r²SCAN predicts that Co2CuIn4 (C2/m) has a volume of 18 Å³ per atom.
vdW-DF-cx predicts that CoFePt2 (Pmmm) has a volume of 13 Å³ per atom.
rigid-ion Morse (force field) gives tetragonal O3SrTi (I4/mcm) (-1% biaxial strain in the (001) plane) (remark: doubtful) a volume of 12 Å³ per atom. Experiment gives unstrained O3SrTi (I4/mcm) a volume of 11.84 Å³/atom (diffraction).
GGA-PBEsol predicts that Cu6Ti2W (P6/mmm) (at 4.5 GPa) has a volume of 12 Å³ per atom.
HSE06+D3 gives Br2GeI (C2/m) (at 3 GPa) a longest distance from Ge to its first shell of neighbours of 2.469 Å and a change in volume of -24.14 %.
GGA-PBEsol gives FeIr3 (Pm-3m) (-0.8% uniaxial strain along [001]) a density of states within about 0.4 eV of the Fermi level of 1.103 states/eV per atom, a largest spin moment on one atom of 2.231 μB, a magnetocrystalline anisotropy (positive for an easy axis) of -1.372 meV/atom, a magnetocrystalline anisotropy per volume (positive for an easy axis) of -16.47 MJ/m³, an orbital moment of the most magnetic element of 0.101 μB and an energy relative to the unstrained cell of 1.084 meV/atom.
GGA-PBEsol predicts that Au2CuSn (Fm-3m) has a formation energy of 0.0 eV per atom.
r²SCAN gives Si6VW2 (Immm) a longest distance from V to its first shell of neighbours of 2.570 Å.
SCAN predicts that wurtzite HgTe has a volume of 34 Å³ per atom. As measured, HgTe (F-43m) has a volume of 33.50 Å³/atom (diffraction).
GGA-PBEsol predicts that GeHf2O8Sn (Cmmm) (on the lattice of Hf2TiGeO8) has a transverse speed of sound in a polycrystal of 3.492 km/s and an elastic Debye temperature of 521.9 K.
SCAN gives orthorhombic Br3CsPb a mean electron effective mass of 0.70 electron masses.
HSE gives AgIr6Ni (P4/mmm) (on the lattice of PtAgIr6) an elastic constant C13 of 202.7 GPa, an elastic constant C33 of 386.9 GPa, an elastic constant C44 of 124.5 GPa, a largest spin moment on one atom of 1.224 μB, a Poisson's ratio (Hill average) of 0.315 and a longitudinal speed of sound in a polycrystal of 4.646 km/s.
GGA-PBEsol gives Nb2Ru6Ta3Ti (P4mm) a formation energy of -0.3 eV per atom.
GGA-PBEsol predicts that MoIrAu (P21/m) has a volume of 15 Å³ per atom.
LAK gives Co2LaZn2 (I4/mmm) a density of states within about 0.2 eV of the Fermi level of 0.690 states/eV per atom.
r²SCAN gives A15 Cr3Ge (-1.5% biaxial strain in the (111) plane) (remark: doubtful: the average over energy may be far from the value at the Fermi level itself, and can even change the other way) a density of states within about 0.2 eV of the Fermi level of 0.701 states/eV per atom.
r²SCAN gives CoGaNiTa (F-43m) (remark: doubtful: a missing or small moment may come from starting with too little spin, or none) a formation energy of -0.3 eV per atom.
LDA+U gives C2FeO6Pb (R-3m) a net magnetic moment of 0.4 μB per atom.
PBEsol+U gives wolframite-type MoNiO4 a largest spin moment on one atom of 1.695 μB. In the lab, MoNiO4 (C2/m) shows an ordered moment of 1.45 μB (for Ni, 1.5 K, neutron powder diffraction).
HSE predicts that AlBiGa2N4 (Aem2) has a volume of 13 Å³ per atom.
PET-MAD-S 1.6+D3(BJ) (machine-learned potential) gives In5Ga3Se7S (P3m1) a lowest optical phonon at the zone centre (negative if imaginary) of 12.19 cm⁻¹.
r²SCAN gives O8SiY4 (C2/m) a formation energy of -3.5 eV per atom.
r²SCAN predicts that CoRhSiTi (Cmmm) (at 5 GPa) has a lattice constant a of 5.456 Å, a lattice constant b of 6.643 Å, a lattice constant c of 10.90 Å, a density of 7.996 g/cm³, a mean distance to the nearest neighbour of 2.532 Å and a shortest distance from Si to its first shell of neighbours of 2.512 Å.
PET-OMat-S (machine-learned potential) gives Mo4Ti5 (P-3m1) (remark: without LO-TO splitting) a highest zone-center phonon frequency of 244 cm⁻¹.
PET-OMat-S (machine-learned potential) predicts that Sc2PdAu (P4/mmm) has a formation energy of -0.9 eV per atom.
PET-OMat-S+D3(BJ) (machine-learned potential) gives BF2 (P21/c) (at 0.5 GPa) a volume of 14 Å³ per atom. In the lab, BF2 (P21/c) at ambient pressure shows a volume of 14.07 Å³/atom (diffraction).
MS1 predicts that Co3Fe2Ge (P-3m1) has a calculated band gap of 0.0 eV.
Stillinger-Weber (force field) predicts that ordered CdSe0.25Te0.75 (P3m1) has a volume of 32 Å³ per atom.
PET-OMat-S (machine-learned potential) gives HfNi7 (P-6m2) a lowest optical phonon at the zone centre (negative if imaginary) of 98.83 cm⁻¹.
GGA-PBEsol gives Al4Cu2Ir (Cmmm) (at 4.5 GPa) a calculated band gap of 0.0 eV.
MS0 predicts that CdLi2O4Pb (Imma) (Imma order with 62% unlike pairs) has a density of states within about 0.4 eV of the Fermi level of 0.317 states/eV per atom.
PBE0 gives Ba4S10Zr3 (I4/mmm) (-1.5% uniaxial strain along [110]) a volume of 26 Å³ per atom.